compound, space group, system, method, remark, result, measured
triclinic Ga2 S2 Se1 Te1 Zn1, #1, [001] axis strained uniaxially by -0.8%, HSE06, -, calculated band gap 2.50 eV, -
tetragonal Ge1 Pt2 Sn1 Sr1, #129, -, r²SCAN, -, calculated band gap 0.00 eV, -
monoclinic As1 F1 S1, #4, -, LDA, -, energy of formation -1.04 eV per atom, -
elemental silver, -, -, MS-B86bl, -, volume 17.2 Å³ per atom, volume = 17.06 Å³/atom (diffraction)
trigonal Al2 Lu1 O6 Y1, #164, [1-100] axis strained uniaxially by +1%, PBEsol, -, calculated band gap 3.44 eV, -
tetragonal carbon dioxide, #136, P41212 before optimization, LDA, -, volume 12.3 Å³ per atom, "CO2 (Pa-3): volume = 14.82 Å³/atom (150 K, diffraction)"
hexagonal As1 Au1 C2 Mn4, #187, -, BEEF-vdW, doubtful, density of states within about 0.2 eV of the Fermi level 0.457 states/eV per atom, -
RbCrI3, C2/m, spins alternating (001) planes, PBEsol, -, density 4.768 g/cm³; mean distance to the nearest neighbour 2.934 Å, -
orthorhombic Co5 Fe1, #65, -, LDA, -, density of states within about 0.2 eV of the Fermi level 1.132 states/eV per atom; spin polarisation near the Fermi level -60.09 %; largest spin moment on one atom 2.516 μB, -
tetragonal Ag5 Au2, #139, "(100)-plane biaxial strain: +2%, cell clamped out of plane", PBEsol, "doubtful: the k-mesh, or the interpolation on it, may be too coarse", density of states within about 0.2 eV of the Fermi level 0.244 states/eV per atom, -
orthorhombic Se5 Ta2, #59, -2% (001) biaxial strain, rev-vdW-DF2, -, calculated smallest direct gap 0.578 eV, -
rhombohedral Ni2 Si2 Ti1 Zr1, #160, -, LDA, -, calculated band gap 0.81 eV, -
cubic Ag1 Fe2 S4, #227, -, PBEsol, not the ground state, density of states within about 0.4 eV of the Fermi level 0.975 states/eV per atom; spin polarisation near the Fermi level -57.24 %; largest spin moment on one atom 1.105 μB, -
Hf3Pd4Si4, Immm, -, HSE12s, -, calculated band gap 0.00 eV, -
PbSi5Ge6, C222, -, LDA, -, calculated smallest direct gap 0.148 eV, -
tetragonal Au1 In4, #88, -, r²SCAN, -, density of states within about 0.2 eV of the Fermi level 0.384 states/eV per atom, -
monoclinic C1 N3 Nb2 Ta2, #8, "-3% strain along [100], no Poisson relaxation", SevenNet-l3i5 (machine-learned potential), -, "energy relative to the unstrained cell 15.55 meV/atom; uniaxial stress, positive in tension -15.31 GPa", -
Sc3TlO, Pm-3m, -, HSE06, -, energy of formation -1.46 eV per atom, -
orthorhombic Co1 Mo5 Ti2, #47, [100] axis strained uniaxially by +1%, HSE06, -, calculated band gap 0.00 eV, -
trigonal La1 Mn1 O6 Sb1, #149, -2% (0001) biaxial strain, PET-OMat-S (machine-learned potential), -, volume 13.3 Å³ per atom, -
trigonal Br1 Co1 O6 Rb1, #149, -, r²SCAN, -, volume 14.3 Å³ per atom, -
trigonal Ag1 Al5 Cu1 Rh1, #156, -, HSE06, -, density of states within about 0.2 eV of the Fermi level 0.242 states/eV per atom, -
Ruddlesden-Popper strontium orthotitanate, -, "(001)-plane biaxial strain: +1.5%, cell clamped out of plane", vdW-DF-cx, -, "hole mass (harmonic mean over directions) 1.484 m_e; energy relative to the unstrained cell 5.891 meV/atom; mean in-plane stress, positive in tension 4.537 GPa", -
trigonal Fe2 Sn1, #164, ferromagnetic (11-20) sheets with alternating magnetization, r²SCAN, -, density of states within about 0.4 eV of the Fermi level 0.767 states/eV per atom; largest spin moment on one atom 2.820 μB, -